First-principles data

ScHfCu2 (P4/mmm), +1% uniaxial strain along [100]; DFT (r2SCAN); softest optical mode frequency at q = 0 (negative if unstable) 105.7 cm-1
HfGe2Si3N8 (C2); DFT (r2SCAN); average volume per atom 10.9 Å³/atom
gray Se; SevenNet-l3i5 (machine-learned potential) (remark: doubtful: it relaxed to a cell whose proportions differ from the given one's by over 8%); elastic stiffness constant C44 1.60 GPa; Poisson's ratio from the Hill-averaged bulk and shear moduli 0.294; longitudinal sound velocity v_l (polycrystalline) 1.308 km/s; shear sound speed (polycrystalline) 0.707 km/s; Debye temperature derived from elastic moduli 71.94 K; vs experimental value: C44 = 14.9 GPa (hexagonal, single crystal, 300 K), Poisson's ratio = 0.27 (from measured elastic constants, ultrasonic), longitudinal speed of sound = 3350 m/s, or 3.35 km/s (293 K), Debye temperature = 151.9 K (hexagonal, from elastic constants, from measured room-temperature elastic constants); Se (amorphous): transverse speed of sound = 0.96 km/s (290 K)
LaYS3 (P3m1), +3.6% uniaxial strain along [0001]; DFT-PBE; E_strain 3.432 meV per atom; σ (uniaxial, tension positive) 1.258 GPa
Al2GaN3 (P3m1); DFT (r2SCAN); bulk elastic modulus 207 GPa
Li2TaNbN4 (C2/m); HSE06@PBE; theoretical band gap 2.05 eV
Ni (I4/mmm); PBEsol+SOC; density of electronic states g(E) within roughly 0.2 eV on either side of the Fermi level 1.414 states/eV per atom; mean Fermi velocity ⟨v_F⟩ 3.052 10⁵ m/s; largest single-site spin moment (m_max) 0.594 μB; vs experimental value: Ni (Fm-3m): ordered moment = 0.6 μB (for Ni, reduced to saturation at 0 K)
ScF3 (Pm-3m); DFT-PBEsol; Poisson's ratio from the Hill-averaged bulk and shear moduli 0.306; longitudinal sound velocity v_l (polycrystalline) 7.682 km/s; shear sound speed (polycrystalline) 4.059 km/s; Debye temperature derived from elastic moduli 533.8 K
MoReSe4 (P-6m2); MS2; theoretical band gap 0.00 eV
PtNi3Ge4 (P21/m); DFT-PBE; density 9.432 g cm⁻³; ⟨d_NN⟩ 2.392 Å; lattice parameter a 5.964 Å; lattice parameter b 3.557 Å; lattice parameter c 10.98 Å; cell angle beta (conventional cell) 90.11 deg
Sn6C5 (C2/m); PET-OMat-S (machine-learned potential); ΔH_f 1.17 eV per atom
β-Sn3N4, -4.5% uniaxial strain along [0001]; DFT-PBEsol (remark: doubtful: the gap is so narrow that the bands may be crossed or inverted); theoretical minimum vertical band gap 0.077 eV; vs experimental value: unstrained Sn3N4 (γ, spinel, Fd-3m): band gap = 1.6 eV (direct, approximate)
GaB5N5P (Cm); PET-MAD-S 1.6+D3(BJ) (machine-learned potential); softest optical mode frequency at q = 0 (negative if unstable) 28.74 cm-1
CsLiTaNbO6 (R3m); DFT-PBEsol; theoretical band gap 2.71 eV
HfZrO4 (Cmmm), +2% uniaxial strain along [001]; DFT-PBE; theoretical minimum vertical band gap 3.603 eV
Ta2Nb2AsP3 (Pmm2), -1.2% uniaxial strain along [100]; DFT-PBEsol; E_strain 1.829 meV per atom; σ (uniaxial, tension positive) -3.033 GPa
RbTlSnF6 (P3m1); SevenNet-0 (machine-learned potential); average volume per atom 18.3 Å³/atom
BaTe2 (I4/mcm), +1% biaxial strain in the (001) plane; PET-OMAD-S (machine-learned potential); E_strain 1.317 meV per atom; mean in-plane stress σ_∥ (positive = tensile) 0.565 GPa
WMo4As3P2 (Cm), -1% biaxial strain in the (010) plane; SevenNet-0 (machine-learned potential); E_strain 1.580 meV per atom; mean in-plane stress σ_∥ (positive = tensile) -1.511 GPa
ZrWS4 (P-6m2), -1% biaxial strain in the (0001) plane; GFN1-xTB (tight binding) (remark: doubtful: it relaxed to a cell whose proportions differ from the given one's by over 8%); average volume per atom 18.8 Å³/atom
CdZnTe2 (P-4m2); PBE0; theoretical minimum vertical band gap 2.430 eV
BaSr2Nb3O9 (P4/mmm), -2.25% biaxial strain in the (001) plane; DFT-PBEsol; mean in-plane stress σ_∥ (positive = tensile) -10.12 GPa
Mn6RuPtN2 (P4/mmm), +0.75% biaxial strain in the (001) plane; DFT-PBEsol (remark: doubtful); (001) out-of-plane strain -0.430 %
hexagonal CdSe, at 2 GPa; DFT-PBE; theoretical minimum vertical band gap 0.620 eV; vs experimental value: CdSe (P63mc) at ambient pressure: band gap = 1.74 eV (300 K)
nitratine (NaNO3) (R-3c), -1% uniaxial strain along [11-20]; DFT-PBEsol (remark: doubtful); harmonic mean of the directional hole effective masses 6.617 m₀
Co3Pt2 (C2/m); MACE-MPA-0 (machine-learned potential); polycrystalline shear modulus in the Voigt-Reuss-Hill approximation 101.7 GPa; polycrystalline Young's modulus (Hill) 266.5 GPa; Poisson's ratio from the Hill-averaged bulk and shear moduli 0.310; longitudinal sound velocity v_l (polycrystalline) 5.069 km/s; shear sound speed (polycrystalline) 2.658 km/s; Debye temperature derived from elastic moduli 375.7 K
delafossite InCuO2 (R-3m), at 1.5 GPa; AM05 (remark: doubtful); harmonic mean of the directional hole effective masses 3.506 m₀
Co3Cd4 (C2/m); PET-OMat-S (machine-learned potential); polycrystalline shear modulus in the Voigt-Reuss-Hill approximation 24.08 GPa; polycrystalline Young's modulus (Hill) 65.80 GPa
Pb2Zn2SSe3 (Pm); DFT-PBEsol (remark: doubtful); m_e* 0.24 m₀
La2YAlO6 (P3m1); MACE-MPA-0 (machine-learned potential) (remark: without LO-TO splitting); maximum zone-center phonon frequency (no LO-TO splitting) 692 cm-1
Ni2NCl (P42); SevenNet-l3i5 (machine-learned potential); average volume per atom 14.1 Å³/atom
rhombohedral LaFeO3 (R-3c), spins ferromagnetic; DFT-PBE; net magnetization 0.69 Bohr magnetons per atom; vs experimental value: LaFeO3 (orthorhombic perovskite, Pnma): saturation moment per atom = 0.0088 μB (single crystal, in a saturating field, weak ferromagnetic moment of canted antiferromagnet)